DFT results

With r2SCAN, we obtain for a SrGe4O9(10-10) slab [P321] a surface energy of 1.15 J/m2. Calculations on RbMnO2 [P-1] with r2SCAN yield a calculated band gap of 2.23 eV. Calculations on a Sr3La(CN2)2F5(1 1 -2) slab [Cm] with r²SCAN+rVV10 yield a surface energy of 0.83 J/m2. With r2SCAN, we obtain for a Sc6VO12(21-31) slab [R-3] an ionization energy of 6.46 eV. Calculations on a PrPa2O6(01-11) slab [P-3m1] with r2SCAN yield a surface energy of 0.90 J/m2. With r2SCAN, we obtain for Nd2Mg [Cmcm] a ratio of the second-greatest to the greatest of the three principal plasma energies of 0.81, a share of sunlight that a flat surface absorbs of 38 %, a transmittance of daylight through a film 200 nm thick of 0.00 %, a plasmonic quality −ε1/ε2 at 555 nm of 0.33, a reflectance at 555 nm of 59 % and a contrast of the reflectance between polarisations at 555 nm of 9 points. Calculations on InGa3Te4 [P63mc] with strained cells' levels (r²SCAN, without spin-orbit coupling) yield an electrons' deformation potential of 2.3 eV. With r2SCAN, we obtain for Bi2ZnB2O7 [Pba2] an electronic permittivity of 4.27, a lowest optical vibration at Γ of 53 cm⁻¹ and a highest vibration at Γ, with the longitudinal shift of 1421 cm⁻¹. With HSE06, we obtain for La2SeS2 [P-3m1] a calculated band gap of 2.96 eV. With r2SCAN, we obtain for ordered Ba0.25Sr0.75SnO3 [Pm] a bulk modulus of 160 GPa. Calculations on CaMg2N2 [P-3m1] with r2SCAN yield an energy of formation of -0.99 eV/atom. With PBE0, we obtain for Hf2ZrGeO8 [I-42m] a calculated least direct gap of 6.88 eV, a calculated band gap with spin-orbit coupling of 6.79 eV, a density of 8.29 g/cm³ and an energy above competing phases of 14 meV/atom. With r²SCAN+rVV10, we obtain for a hexagonal LiI(10-10) slab a surface energy of 0.21 J/m2. As measured, GaTe (C2/m) has a band gap of 1.66 eV (monoclinic layered, photoluminescence). With HSE06, we obtain for monoclinic GaTe a calculated least direct gap of 1.70 eV. Calculations on BaSb8 [P-1] with r2SCAN yield a shear modulus of 9 GPa and a Young's modulus of 24 GPa. Calculations on TiMn2Al5 [I4/mmm] with r2SCAN yield a net moment of 0.69 μB/atom. Calculations on NaCo2(SeO4)2(OH)·H2O [Cm] with r²SCAN+U yield a shear modulus of 32 GPa and a Young's modulus of 82 GPa. With Boltzmann equation in r²SCAN+U, we obtain for NiC2O4 [P21/c] (remark: without scattering by spins) a ratio of the best direction's lattice thermal conductivity to the worst's at 300 K by the Boltzmann equation in r2SCAN+U of 2.59, a lattice thermal conductivity in its worst direction at 300 K by the Boltzmann equation in r2SCAN+U of 5.07 W/(m K) and a mean lattice thermal conductivity in r2SCAN+U at 300 K of 8.06 W/(m K). With r2SCAN, we obtain for the (011) surface of Sc5Al2O2 [Imma] a surface energy of 1.16 J/m2. With optB86b-vdW, we obtain for CaPtIn2 [Cmcm] an energy of formation of -0.72 eV/atom. With r2SCAN, we obtain for Fe5Pt3 [P4/mmm] a largest atomic moment of 3.18 μB, a magnetisation of 1.75 T, a size of the spin polarisation at Fermi level of 66 % and a lead of parallel spins over the best other order of 23 meV per magnetic atom. Calculations on ThMg [P4/nmm] with r2SCAN yield a redness a* less yellowness b* of 0.2. With Boltzmann equation in r²SCAN+U, we obtain for MgV5O10 [P1] (remark: without scattering by spins) a ratio of the lattice thermal conductivity in r2SCAN+U at 300 K in the best direction to that in the worst of 1.69, a lattice thermal conductivity in r2SCAN+U at 300 K in the worst direction of 2.44 W/(m K) and a mean lattice thermal conductivity at 300 K by the Boltzmann equation in r2SCAN+U of 3.49 W/(m K). With r2SCAN, we obtain for Mo4N3 [I4/mmm] a net moment of 0.00 μB/atom. Calculations on Ca3MoO6 [R-3] with r2SCAN yield a static permittivity of 15.7. With r²SCAN+rVV10, we obtain for ordered Mg0.25Cd0.25Zn0.5Se [I-42m] a lattice thermal conductivity along a at 300 K by the Boltzmann equation in r2SCAN of 7.31 W/(m K), a lattice thermal conductivity along b at 300 K by the Boltzmann equation in r2SCAN of 7.31 W/(m K), a lattice thermal conductivity along c at 300 K by the Boltzmann equation in r2SCAN of 6.58 W/(m K), a free path beyond which half of the heat is carried at 300 K by the Boltzmann equation in r2SCAN of 120.5 nm, a mean lattice thermal conductivity with one isotope of each element at 300 K by the Boltzmann equation in r2SCAN of 7.30 W/(m K) and a share of the heat-carrying phonons' scattering that is by four-phonon collisions at 300 K by the Boltzmann equation in r2SCAN of 16.4 %. Calculations on L12 VRh3 with r2SCAN yield a calculated band gap of 0.00 eV. Calculations on Sc2In4O9 [P-3c1] (temperature: 300) with Boltzmann equation in r²SCAN yield a mean lattice thermal conductivity in r2SCAN at 300 K of 10.0 W/(m K), a lattice thermal conductivity in its worst direction at 300 K by the Boltzmann equation in r2SCAN of 9.97 W/(m K), a ratio of the best direction's lattice thermal conductivity to the worst's at 300 K by the Boltzmann equation in r2SCAN of 1.02, a mean width of the phonons, as a share of their frequency, at 300 K by the Boltzmann equation in r2SCAN of 1.77 % and a share of the lattice thermal conductivity that is tunnelling between modes at 300 K by the Boltzmann equation in r2SCAN of 5.35 %. Calculations on B20 RuGe [P213] with HSE06 yield a lattice thermal conductivity in its best direction at 300 K by the Boltzmann equation in HSE06 of 11.66 W/(m K) and a share of the lattice thermal conductivity in HSE06 at 300 K that is left in grains of 50 nm of 52.9 %. With PBEsol, we obtain for a LaCu2In2(0 1 0) slab [C2/m] a work function of 3.81 eV. With G0W0@r²SCAN (with r²SCAN's spin-orbit coupling added), we obtain for Mg2GeO4 [Fd-3m] a calculated least direct gap by G0W0 with spin-orbit coupling of 6.55 eV and a calculated excess of the least direct gap over the band gap by G0W0 with spin-orbit coupling of 0.00 eV. With Boltzmann equation in PET-MAD, on a structure that the potential relaxed and DFT didn't, we obtain for SrSiO3 [C2/c] (temperature: 300) a share of the lattice thermal conductivity that is tunnelling between modes at 300 K by the Boltzmann equation in a learned potential of 13.23 %, a share of the heat-carrying phonons' scattering that is by four-phonon collisions at 300 K by the Boltzmann equation in a learned potential of 7.2 %, a free path beyond which half of the heat is carried at 300 K by the Boltzmann equation in a learned potential of 19.7 nm, a lattice thermal conductivity along a at 300 K by the Boltzmann equation in a learned potential of 2.42 W/(m K), a lattice thermal conductivity along b at 300 K by the Boltzmann equation in a learned potential of 2.42 W/(m K) and a lattice thermal conductivity along c at 300 K by the Boltzmann equation in a learned potential of 2.68 W/(m K).